Computed values

PBE0@PBE run on GeSi3 (P3m1), +1.2% equibiaxial strain in (0001) finished: calculated energy gap = 1.4 eV
GGA-PBE run on In3GaTe4, sheet finished: calculated energy gap = 1.3 eV
LAK run on CdMgTe2 (P-4m2) finished: calculated energy gap = 2.0 eV
HSE run on stishovite (silica) (P4_2/mnm), at a pressure of 12 GPa finished: calculated energy gap = 7.9 eV [experiment: SiO2 (P42/mnm) at ambient pressure: optical gap = 8.75 eV (single crystal, 290 K, optical absorption threshold)]
PBE+rVV10L run on BaCaTi2O6 (Fm-3m) finished: calculated energy gap = 1.8 eV
r²SCAN run on SrSnO3 (strontium stannate) (P6_3mc) finished: calculated energy gap = 3.0 eV [experiment: SrSnO3 (Pnma): band gap = 3.93 eV]
HSE06+D4 run on moissanite-6H (silicon carbide), relaxed from P63mc polymorph 1 finished: calculated energy gap = 2.9 eV [experiment: band gap = 2.86 eV (α (mainly 6H), 298 K)]
rev-vdW-DF2 run on Ta2LiAgS6 (Cmmm), at a pressure of 3 GPa finished: calculated energy gap = 0.0 eV
rev-vdW-DF2 run on TiTaSi2 (P-6m2), +1.12% shear strain between [11-20] and [0001] finished: calculated energy gap = 0.0 eV
HSE06@PBE run on GaB5N3P3 (P-6m2), at a pressure of 1.5 GPa finished: calculated energy gap = 0.9 eV
r²SCAN run on GeS (germanium monosulfide), 2D sheet, +0.75% in-plane biaxial strain finished: calculated energy gap = 2.1 eV
GGA-PBE run on B1 lithium fluoride finished: calculated energy gap = 8.9 eV [experiment: band gap = 13.6 eV (direct, at zone centre)]
r²SCAN run on CrBr2 (chromium(II) bromide) (C2/m), at a pressure of 3 GPa (remark: not the ground state) finished: calculated energy gap = 0.5 eV
r²SCAN run on Ti3ZrO8 (C222), +0.8% equibiaxial strain in (010) finished: calculated energy gap = 2.6 eV
GW (G0W0@PBE) run on GaInP2 (P3m1), +4.5% equibiaxial strain in (0001) finished: calculated energy gap = 0.6 eV [experiment: unstrained Ga0.5In0.5P (alloy, F-43m): band gap = 1.9 eV (298 K, direct, disordered, lattice-matched to GaAs, spectroscopic ellipsometry)]
optB88-vdW run on Ir3La (R-3m), -0.8% equibiaxial strain in (0001) finished: calculated energy gap = 0.0 eV [experiment: unstrained Ir3La (R-3m): band gap = 0 eV (a metal, no gap)]
HSE06@PBE run on Li2BiAsF12 (P-1), +1% uniaxial strain along [001], other dimensions held finished: calculated energy gap = 4.9 eV
HSE06@PBE run on Al2GaInP4 (Pm), -0.75% [010] uniaxial strain finished: calculated energy gap = 2.3 eV
PBEsol+D3(BJ) run on H12CuSnN2O6 (P-1), +1.5% equibiaxial strain in (100) finished: calculated energy gap = 0.7 eV
GGA-PBE run on Al3InP4 (R3m), +1.5% (10-10) biaxial strain, out-of-plane dimension fixed finished: calculated energy gap = 1.2 eV
revTPSS run on NaCrO2 (sodium chromite) (C2/m), at a pressure of 12 GPa finished: calculated energy gap = 1.7 eV
vdW-DF-C09 run on TaTiSi4 (P2_1/m), P21/m chemical order, 33% hetero-pairs finished: calculated energy gap = 0.0 eV
SCAN run on NiPtGeSi (P2_1), -0.75% [100] uniaxial strain finished: calculated energy gap = 0.0 eV
HSEsol run on TiMnCl6, 2D sheet, +2.4% in-plane biaxial strain finished: calculated energy gap = 2.4 eV
rVV10 run on InLiS (Pma2) finished: calculated energy gap = 0.0 eV
GW (G0W0@PBE) run on rock-salt strontium sulfide finished: calculated energy gap = 4.0 eV [experiment: band gap = 4.1 eV (298 K)]
PBE0@PBE run on BiSbSeTe2, 2D sheet (remark: doubtful: the step to a band edge, which was taken from another method's bands, may not hold here) finished: calculated energy gap = 1.6 eV
GGA-PBEsol run on K3Na3Cu6As4 (Cm) finished: calculated energy gap = 0.7 eV
PBE+D3(BJ) run on ZrPCl (P3m1), -1.2% equibiaxial strain in (0001) finished: calculated energy gap = 1.6 eV
GGA-PBE run on NiCr3O6 (R3) (remark: not the ground state) finished: calculated energy gap = 0.0 eV
PW91 run on GeTiO4 (Cmmm) finished: calculated energy gap = 1.3 eV
LAK run on Ta2CrN3 (P-62m), at 12 GPa finished: calculated energy gap = 0.0 eV